DFT results

Hg4Se3Te (space group P3m1) was studied in WC (remark: doubtful: it includes the strain energy of another functional's geometry), where its formation energy equals -0.21 eV/atom.
Within DFT-PBEsol, HgMg2SeTe2 (space group #156) is found to have an elastic constant C13 of 26.98 GPa, an elastic constant C33 of 62.31 GPa, an elastic constant C44 of 10.58 GPa, a Poisson's ratio (Hill average) of 0.355, a longitudinal speed of sound in a polycrystal of 3.347 km/s and a transverse speed of sound in a polycrystal of 1.587 km/s.
Sn2Fe3Mn3 (space group #187) (+1% biaxial strain in the (0001) plane) was studied in DFT-PBEsol, where its calculated band gap equals 0.00 eV.
Within PBE+D3(BJ), MoSeTe (space group #164) is found to have a lowest optical phonon at the zone centre (negative if imaginary) of 31.18 cm⁻¹.
MoWO5 (space group #107) was studied in DFT-r2SCAN, where its volume equals 17.7 Å³/atom.
Within DFT-PBE, PtCo2Fe (space group #25) is found to have a magnetic moment of 1.57 μB/atom.
Ru2SbS (space group Pmm2) was studied in DFT (LDA), where its density of states within about 0.2 eV of the Fermi level equals 0.538 states/eV per atom and its mean Fermi velocity equals 3.592 10⁵ m/s.
strontium titanium oxide (SrTiO3) (space group #99) was studied in RPBE+U, where its lowest optical phonon at the zone centre (negative if imaginary) equals -71.19 cm⁻¹, its mean electronic relative permittivity equals 5.631, its long-wavelength refractive index (mean over directions) equals 2.373 and its birefringence (extraordinary less ordinary index) equals -0.013. Experimentally, SrTiO3 (Pm-3m) has an electronic permittivity of 6.1 (from refractive index squared) and a refractive index of 2.49 (average index, visible). Experimentally, SrTiO3 (phase not stated) has a size of the birefringence of 0.001 (single crystal, 99% 18O-substituted, ferroelectric, approximate low-temperature maximum, zero field, rotating analyzer).
TaAs (space group I41md) (+0.8% biaxial strain in the (001) plane) was studied in DFT-PBEsol, where its strain normal to the (001) plane equals -0.862 %.
antimony tritelluride (Sb2Te3) (space group #166) was studied in PBE+D3(BJ) (remark: without LO-TO splitting), where its highest zone-center phonon equals 168 cm-1. Measurements on Sb2Te3 (R-3m) find a highest zone-centre phonon of 165 cm⁻¹ (rhombohedral, Raman spectroscopy).
zinc-blende cuprous chloride (space group #216) was studied in GW (G₀W₀@PBE), where its calculated band gap equals 1.20 eV. Experiment gives it a band gap of 3.3 eV.
titanium orthosilicate (TiSiO4) (space group #216) (started as I-4) was studied in GW (G₀W₀@LDA), where its calculated band gap equals 7.25 eV.
Within DFT-PBE, In2O2Te (space group I4/mmm) is found to have a density of states within about 0.2 eV of the Fermi level of 0.216 states/eV per atom.
In2PN (space group P-4m2) was studied in WC, where its volume equals 20.5 Å³/atom.
NbZrN2 (space group #187) (+3% biaxial strain in the (0001) plane) was studied in DFT-PBE, where its lattice constant a equals 3.162 Å, its lattice constant c equals 5.482 Å, its density equals 7.420 g/cm³, its mean distance to the nearest neighbour equals 2.267 Å, its shortest distance from Nb to its first shell of neighbours equals 2.252 Å and its longest distance from Nb to its first shell of neighbours equals 2.252 Å.
VMoS4 (space group #187) (-2.4% biaxial strain in the (0001) plane) was studied in DFT-r2SCAN, where its magnetic moment equals 0.16 μB/atom.
Within HSE06@PBE, NbSbO5 (space group #9) (-2.4% biaxial strain in the (001) plane, other dimensions held) is found to have a calculated smallest direct gap of 4.204 eV.
NiTi2Zr3Sb3 (space group #193) was studied in DFT-PBE, where its lattice constant a equals 8.480 Å and its lattice constant c equals 5.655 Å.
Within DFT-PBEsol, WSnO5 (space group #107) (on the lattice of VWO5) is found to have a calculated band gap of 2.20 eV.
Within DFT-PBE, rhombohedral potassium niobium oxide is found to have a formation energy of -2.56 eV/atom. Experiment gives KNbO3 (orthorhombic perovskite, Amm2) a formation enthalpy of -1336 kJ/mol (powder, 298 K, oxide melt solution calorimetry with thermochemical cycle).
Within DFT-PBEsol, a sheet of gallium monosulfide (GaS) is found to have a formation energy of -0.66 eV/atom.
InGaPAs (space group R3m) (-1% biaxial strain in the (0001) plane) was studied in HSE06@PBE, where its calculated smallest direct gap equals 0.839 eV.
Within DFT-PBE, Hg2AsF (space group #187) (+0.75% biaxial strain in the (0001) plane) is found to have a density of states within about 0.2 eV of the Fermi level of 0.286 states/eV per atom, a mean Fermi velocity of 5.794 10⁵ m/s and a mean in-plane stress, positive in tension of 0.693 GPa.
InGaSb2 (space group P3m1) (+2% uniaxial strain along [11-20], other dimensions held) was studied in PBE+D3, where its energy relative to the unstrained cell equals 3.083 meV/atom and its uniaxial stress, positive in tension equals 1.458 GPa.
AlInGa2O6 (space group R3) (on the lattice of ScInGa2O6) was studied in DFT (LDA), where its calculated band gap equals 1.95 eV.
Within DFT-PBE, K2TaNbO6 (space group Pm) (-3% biaxial strain in the (001) plane) is found to have a hole mass (harmonic mean over directions) of 1.443 m_e.
Within WC, rock-salt LaAs (space group Fm-3m) (at 2 GPa) is found to have a calculated band gap of 0.00 eV.
Within DFT-PBEsol, beta-LAH is found to have a calculated band gap of 3.57 eV.
TiZr2HfN4 (space group #25) (-3% biaxial strain in the (001) plane) was studied in DFT-r2SCAN, where its density of states within about 0.2 eV of the Fermi level equals 0.343 states/eV per atom, its energy relative to the unstrained cell equals 37.24 meV/atom and its mean in-plane stress, positive in tension equals -17.98 GPa.
Within SCAN, epsilon-dititanium nitride (+1% biaxial strain in the (001) plane, other dimensions held) is found to have a calculated band gap of 0.00 eV.
Within WC, Ni3CoSi8 (space group #47) (+3.6% uniaxial strain along [001]) (remark: doubtful: the k-mesh, or the interpolation on it, may be too coarse) is found to have a density of states within about 0.4 eV of the Fermi level of 0.204 states/eV per atom.
Within DFT-PBEsol, BiSnPdAu (space group #156) is found to have a density of states within about 0.2 eV of the Fermi level of 0.421 states/eV per atom, a Drude plasma energy (mean over directions) of 6.812 eV, a Drude plasma energy (in the basal plane) of 7.223 eV, a Drude plasma energy (along c) of 5.905 eV, a resistivity times mean free path, ρλ (mean over directions) of 10.88 10⁻¹⁶ Ω m² and a resistivity times mean free path, ρλ (in the basal plane) of 9.696 10⁻¹⁶ Ω m².